First-principles data

Compound  Space group  System  Method  Remark  Result  experiment
beta-Gd2Mo3O12  P-421m, no. 113  substitutional Ta impurity at the Mo site (site 1 of 2), 1 out of 6  HSE06 hybrid DFT  -  computed widest band gap in the vicinity of the Fermi level 4.011 eV; computed ε(lowest unoccupied) − ε(highest occupied) 0.727 eV; total spin moment ms of the cell 27 Bohr magnetons; largest atomic spin magnetic moment 6.844 Bohr magnetons  -
WMoSeTe3  P-6m2, no. 187  substitutional vanadium impurity at the W site (next to 6 Te), 1 out of 6  HSEsol  -  computed widest band gap in the vicinity of the Fermi level 0.378 eV; computed ε(lowest unoccupied) − ε(highest occupied) 0.000 eV  -
AgZnInSe3  Cm  -  HISS  -  computed widest band gap in the vicinity of the Fermi level 1.348 eV; computed ε(lowest unoccupied) − ε(highest occupied) 1.348 eV  -
Ag2GeS3  Cmc21, no. 36  substitutional Sn impurity at the Ge site, 1 out of 6  DD-r2SCANH+SOC  -  computed widest band gap in the vicinity of the Fermi level 1.726 eV; computed ε(lowest unoccupied) − ε(highest occupied) 1.726 eV  undoped Ag2GeS3 (Cmc21): band gap = 2.04 eV (powder, UV-vis diffuse reflectance)
InGa7As8  Pm, no. 6  neutral H interstitial, 32-atom host supercell  HSE06 hybrid DFT  -  computed widest band gap in the vicinity of the Fermi level 0.756 eV; computed ε(lowest unoccupied) − ε(highest occupied) 0.000 eV  -
Ni2VPO7  Cm, no. 8  neutral Ni vacancy, 33-atom host supercell  HISS  -  computed widest band gap in the vicinity of the Fermi level 2.478 eV; computed ε(lowest unoccupied) − ε(highest occupied) 2.478 eV; total spin moment ms of the cell 8 Bohr magnetons; largest atomic spin magnetic moment 1.798 Bohr magnetons  -
ZnP2  Pna21, no. 33  substitutional As impurity at the P site (site 1 of 2), 1 out of 16  DSH  -  computed widest band gap in the vicinity of the Fermi level 2.019 eV; computed ε(lowest unoccupied) − ε(highest occupied) 2.019 eV  undoped ZnP2 (β): band gap = 1.6 eV (single crystal, direct, forbidden transition, E perpendicular to c, optical absorption)
La2Zr2O7  Fd-3m, no. 227  substitutional Lu impurity at the Zr site, 1 out of 8  HSE06 hybrid DFT  -  computed widest band gap in the vicinity of the Fermi level 4.976 eV; computed ε(lowest unoccupied) − ε(highest occupied) 0.000 eV; total spin moment ms of the cell 1 Bohr magnetons; largest atomic spin magnetic moment 0.176 Bohr magnetons  -
NiSe2V2O10  P-1, no. 2  -  r2SCAN meta-GGA  -  computed widest band gap in the vicinity of the Fermi level 1.436 eV; computed ε(lowest unoccupied) − ε(highest occupied) 1.436 eV  -
Zn3S2Te  P63mc, no. 186  -  r2SCAN meta-GGA  -  computed widest band gap in the vicinity of the Fermi level 0.753 eV; computed ε(lowest unoccupied) − ε(highest occupied) 0.753 eV  -
Ba2OsInO6  Fm-3m  K substituting for Ba, 1 in 6  HSEsol  not the ground state  computed widest band gap in the vicinity of the Fermi level 1.452 eV; computed ε(lowest unoccupied) − ε(highest occupied) 0.000 eV; total spin moment ms of the cell 8 Bohr magnetons; largest atomic spin magnetic moment 1.571 Bohr magnetons  -
Rb4KI5  Immm  neutral I vacancy (site 1 of 3), 30-atom cell  DD-r2SCANH  -  computed widest band gap in the vicinity of the Fermi level 4.224 eV; computed ε(lowest unoccupied) − ε(highest occupied) 1.640 eV; total spin moment ms of the cell 1 Bohr magnetons; largest atomic spin magnetic moment 0.025 Bohr magnetons  -
PbCdBr2I2  C2/m, no. 12  -  B3PW91  -  computed widest band gap in the vicinity of the Fermi level 3.766 eV; computed ε(lowest unoccupied) − ε(highest occupied) 3.766 eV  -
SnGe7Se7Te  Pmm2  -  HSE06 hybrid DFT  -  computed widest band gap in the vicinity of the Fermi level 0.273 eV; computed ε(lowest unoccupied) − ε(highest occupied) 0.273 eV  -
CaZrGeO5  P-1, no. 2  substitutional Lu impurity at the Zr site (site 2 of 2), 1 out of 4  r2SCANh  -  computed widest band gap in the vicinity of the Fermi level 4.519 eV; total spin moment ms of the cell 1 Bohr magnetons; largest atomic spin magnetic moment 0.338 Bohr magnetons  -
Gd2CuS2Te2O14  P-1  neutral O vacancy (site 7 of 7), 42-atom cell  DD-RSH-CAM  doubtful  computed widest band gap in the vicinity of the Fermi level 6.462 eV  -
zinc-blende CdTe  F-43m, no. 216  -  HSE06+SOC  -  computed widest band gap in the vicinity of the Fermi level 1.282 eV; computed ε(lowest unoccupied) − ε(highest occupied) 1.282 eV  band gap = 1.56 eV (zincblende, 300 K)
Ga5Al3AsSb7  Pmm2  neutral Ga vacancy (site 2 of 3), 32-atom cell  r2SCAN meta-GGA  -  computed widest band gap in the vicinity of the Fermi level 0.420 eV; computed ε(lowest unoccupied) − ε(highest occupied) 0.000 eV  -
Bi2In2Sb2Te9  -  Mg substituting for Bi in a sheet, 1 in 4  r2SCAN meta-GGA  -  computed widest band gap in the vicinity of the Fermi level 0.467 eV; computed ε(lowest unoccupied) − ε(highest occupied) 0.000 eV  -
CuBS2  I-42d, no. 122  substitutional Zn impurity at the B site, 1 out of 10  HSE06 hybrid DFT  -  computed widest band gap in the vicinity of the Fermi level 2.805 eV; computed ε(lowest unoccupied) − ε(highest occupied) 0.000 eV  undoped CuBS2 (I-42d): band gap = 3.61 eV (powder, UV-Vis diffuse reflectance)
Y2Sc3In3N8  Cmm2, no. 35  -  DD-r2SCANH  -  computed widest band gap in the vicinity of the Fermi level 2.559 eV; computed ε(lowest unoccupied) − ε(highest occupied) 2.559 eV  -
wurtzite GaN  -  substitutional Na impurity at the Ga site, 1 out of 18  TASK  -  computed widest band gap in the vicinity of the Fermi level 2.486 eV; computed ε(lowest unoccupied) − ε(highest occupied) 0.000 eV  undoped GaN (wurtzite, P63mc): band gap = 3.42 eV
Rh2O3(II)-type Al2O3  -  substitutional Au impurity at the Al site, 1 out of 16  HSE06 hybrid DFT  -  computed widest band gap in the vicinity of the Fermi level 2.738 eV; computed ε(lowest unoccupied) − ε(highest occupied) 2.358 eV; total spin moment ms of the cell 2 Bohr magnetons; largest atomic spin magnetic moment 0.941 Bohr magnetons  undoped Al2O3 (α, R-3c): band gap = 8.8 eV (direct)
ZrBr2I2  C2/c  neutral Br interstitial, 30-atom cell  HSE06+D3(BJ)  -  computed widest band gap in the vicinity of the Fermi level 1.550 eV; computed ε(lowest unoccupied) − ε(highest occupied) 1.172 eV; total spin moment ms of the cell 1 Bohr magnetons; largest atomic spin magnetic moment 0.361 Bohr magnetons  -